Computed values

- RbVMoCl$_6$ (P-6c2, no. 188): r²SCAN+U+rVV10 crystal density 2.86 g cm⁻³, energy above the lowest-energy combination of other phases 22 meV per atom
- m-Li$_2$ZrO$_3$: r²SCANh calculated band-gap energy 5.4 eV [experiment: smallest direct gap 5.5 eV (powder, UV-vis diffuse reflectance)]